compound & space group & case & theory & remark & result & lab value \\
\hline
SnPtS2Se2 & - & sheet & PBE & doubtful & electron affinity 5.03 eV & - \\
Mo2 S1 Se1 Te2 & P3m1 & (0001) in-plane biaxial strain of +1.5% & PBE+D3(BJ) & - & volume per atom 21.5 Å³/atom & - \\
cubic rubidium hexabromostannate & - & - & PBEsol & - & a-axis length 10.63 Å; density ρ 4.257 g/cm3; mean nearest-neighbor separation 2.870 Å; minimum first-shell distance around Rb 3.757 Å; longest Rb–X distance (X = first-shell neighbor) 3.757 Å & a = 10.6 Å (J1_1 (K2PtCl6 type), diffraction) \\
Ta5HfN6 & P-62m & - & rSCAN & doubtful: it includes the strain energy of another functional's geometry & heat of formation -1.46 eV per atom & - \\
Nb1 Ru2 Si2 Zr1 & Pm & uniaxial strain ∥ [100]: -1% & PET-MAD-S 1.6 (machine-learned potential) & - & strain energy E$_s$ 1.175 meV/atom; σ (uniaxial, tension positive) -2.462 GPa & - \\
Cl2 P1 Rb5 & P4/mmm & - & PBE+D3(BJ) & - & volume per atom 45.5 Å³/atom & - \\
Hf3 Mn1 & P4/mmm & - & PBEsol & - & near-Fermi-level density of states (DOS, window half-width ≈ 0.2 eV) 1.296 states/eV per atom; average band velocity magnitude at E$_F$ 2.857 10⁵ m/s & - \\
rorisite (CaFCl) & - & - & AM05 & - & K$_0$ 55 GPa & - \\
Ag1 Al1 Cu2 & F-43m & pressurized to 6 GPa & PBE & - & a-axis length 5.995 Å; density ρ 8.075 g/cm3; mean nearest-neighbor separation 2.596 Å; minimum first-shell distance around Al 2.596 Å; longest Al–X distance (X = first-shell neighbor) 2.596 Å; volume strain ε$_V$ -4.391 % & - \\
BaCo3Tl2Pb4 & Cmcm & - & PBE & - & calculated lowest unoccupied minus highest occupied band energy on the Brillouin-zone sampling grid (can exceed the band gap, 0 if smaller than 0.1 eV) 0.00 eV & - \\
Ta2Nb2MoC5 & R-3m & - & PET-MAD-S 1.6 (machine-learned potential) & - & G$_H$ 128.7 GPa; E$_{VRH}$ 331.5 GPa; elastic tensor component C$_{11}$ 423.0 GPa; elastic tensor component C$_{12}$ 155.3 GPa; elastic tensor component C$_{13}$ 204.9 GPa; elastic tensor component C$_{33}$ 370.8 GPa & - \\
ordered PbS$_{0.75}$Se$_{0.25}$ & Cmmm & (001) in-plane biaxial strain of -3% & TASK & - & calculated E$_g$ 0.95 eV & - \\
Al1 Co1 Ti1 W1 & Pmmm & - & PBE & - & near-Fermi-level density of states (DOS, window half-width ≈ 0.2 eV) 1.067 states/eV per atom; average band velocity magnitude at E$_F$ 3.095 10⁵ m/s & - \\
O9 Pb3 Ru2 Sn1 & P4/mmm & - & r2SCAN & doubtful: it includes the strain energy of another functional's geometry & heat of formation -1.24 eV per atom & - \\
zirconium disulfide (ZrS$_2$) & P2$_1$/c & - & PET-OMat-S (machine-learned potential) & - & lowest zone-center optical phonon frequency (negative if imaginary) 58.89 cm^-1 & - \\
lithium cuprate (Li$_2$CuO$_2$) & Immm & - & WC & doubtful: a missing or small moment may come from starting with too little spin, or none & net magnetic moment μ 0.00 μB per atom & saturation moment per atom = 0.198 μB (single crystal, in a saturating field, 1.45 K, pulsed-field magnetization to 60 T) \\
O6 Pb2 Sn1 Ti1 & P4mm & (110) in-plane biaxial strain of +2.4% & PBEsol & - & volume per atom 13.4 Å³/atom & - \\
cassiterite (tin dioxide) & - & uniaxial strain ∥ [001]: -0.8% & optB88-vdW & doubtful: the gap is so narrow that the bands may be crossed or inverted & calculated E$_g$ 0.12 eV & SnO2 (P42/mnm): band gap = 3.5 eV (n-type electrode) \\
defect chalcopyrite mercury gallium selenide & - & - & PET-OMat-S (machine-learned potential) & without LO-TO splitting & highest-frequency Γ mode without LO–TO splitting 238 cm^-1 & - \\
TaNbSi4 & P2 & - & MACE-MPA-0 (machine-learned potential) & - & heat of formation -0.52 eV per atom & - \\
Ga1 In1 P1 Sb1 & Pmm2 & (001) in-plane biaxial strain of -0.8% & PBE & - & strain energy E$_s$ 1.053 meV/atom; average in-plane normal stress (+ tensile, − compressive) -0.689 GPa & - \\
TiFe6Si6 & P6/mmm & - & PBEsol & - & net magnetic moment μ 0.57 μB per atom & - \\
dinickel phosphide (Ni$_2$P) & Fm-3m & - & PBE & - & volume per atom 12.1 Å³/atom & Ni2P (P-62m): volume = 11.17 Å³/atom (diffraction) \\
GeSi3O8 & C2 & -1.2% biaxial strain in the (001) plane & r2SCAN & - & m$_h$* (harmonic average over directions) 2.429 m0 & - \\